Simulation summary

DFT-r2SCAN run on Ti2Ni2Cu2GaAl [P-4m2] finished: magnitude of CQ(Cu) = 1.18 MHz, highest ν_NQR(Cu) = 0.676 MHz, EFG Vzz (Ga) = 0.25 ×10²¹ V/m², Ga quadrupolar asymmetry parameter ηQ = 0.00, magnitude of CQ(Ga) = 1.02 MHz, highest ν_NQR(Ga) = 0.509 MHz
r2SCAN+rVV10 run on K3LiPa2Se6 [C2/m, #12] finished: Pa-site μ_spin magnitude (incl. SOC) = 0.89 Bohr magnetons
DFT-r2SCAN run on CeYS2F2 [P4mm, #99] finished: first-neighbor distance r(Y–F) = 2.47 Å, first-neighbor distance r(Ce–F) = 2.54 Å, first-neighbor distance r(Y–S) = 2.84 Å
r2SCAN+rVV10 run on InTe [P63/mmc] finished: rigidity modulus = 13.2 GPa, Young's modulus = 33.1 GPa, Poisson's ratio σ = 0.26, mass per unit volume = 5.60 g/cm3, K = 21.4 GPa, universal elastic anisotropy (AU) = 1.0; vs measured: InTe (I4/mcm): density = 6.29 g/cm³ (298 K), bulk modulus = 28.7 GPa (high-pressure diffraction)
DFT-r2SCAN run on Pd8BAs2 [C2/m] finished: occupation n_4p per As atom = 3.4, band center ε_4p − EF of occupied As states = -5.01 eV
DFT-r2SCAN run on U3Fe2Si7 [Cmmm, #65] finished: optical reflectivity R at 450 nm = 48 %, optical reflectivity R at 550 nm = 52 %, optical reflectivity R at 633 nm = 54 %, optical reflectivity R at 650 nm = 54 %
r2SCAN+rVV10 run on Rb2MgGeCl6 [Fm-3m, #225] finished: mean Bader atomic volume of rubidium = 28.5 Å^3, mean Bader atomic volume of magnesium = 5.4 Å^3, mean Bader atomic volume of germanium = 15.2 Å^3, mean Bader atomic volume of chlorine = 31.2 Å^3
DFT-r2SCAN run on Ca2MgPtAl3Ge2 [Amm2, #38] finished: plasma frequency ωp = 3.64 eV, r.m.s. Fermi speed = 5.90 ×10⁵ m/s, product of electrical resistivity ρ and carrier mean free path λ = 23.6 ×10⁻¹⁶ Ω m², ωp,min = 3.48 eV, largest intraband plasma frequency = 3.74 eV, resistivity scaling figure of merit ρλ for the best axis = 21.9 ×10⁻¹⁶ Ω m²
DFT-r2SCAN run on CrZn2Al [P4/mmm, #123] finished: ħω_p (intraband, unscreened) = 4.81 eV, smallest principal Drude plasma energy ħω_p = 3.32 eV, energy of the lowest plasmon mode = 15.00 eV, solar-weighted absorptance of an optically thick sample = 41 %, fraction of daylight transmitted by a 10-nm-thick film = 20 %, spectral extent of optical hyperbolicity = 0.00 eV
DFT-r2SCAN run on Ca3NbPd12 [P4/mmm, #123] finished: spectral extent of optical hyperbolicity = 0.00 eV, avg. Im ε_inter for λ from 800 to 2500 nm = 33
DFT-HSE06 run on C2O2Cl2 [Pbca, #61] finished: calculated smallest direct gap = 4.21 eV, calculated Eg (with SOC) = 4.20 eV
r2SCAN shifted to the HSE06 gap run on T-yttrium tantalate [I41/a, #88] finished: refractive index perpendicular to the c axis at 589 nm = 2.07, real part of the refractive index for E ∥ c at 589 nm = 2.01
DFT-r2SCAN run on WFeCo2 [P4/mmm] finished: elastic constant C11 = 324 GPa, elastic constant C12 = 248 GPa, elastic constant C13 = 194 GPa, elastic constant C33 = 451 GPa, elastic constant C44 = 183 GPa, elastic constant C66 = 210 GPa
DFT-r2SCAN run on Co3InB [Pm-3m, #221] finished: mean Bader atomic volume of cobalt = 11.6 Å^3, mean Bader atomic volume of indium = 15.4 Å^3, mean Bader atomic volume of boron = 7.5 Å^3
r2SCAN+rVV10 run on KOsH2Cl8 [P-1, #2] finished: ΔHf = -0.96 eV per atom
DFT-r2SCAN run on Be2(BO3)Cl [R-3c] finished: E(VB) − E(VB−1) = 0.00 eV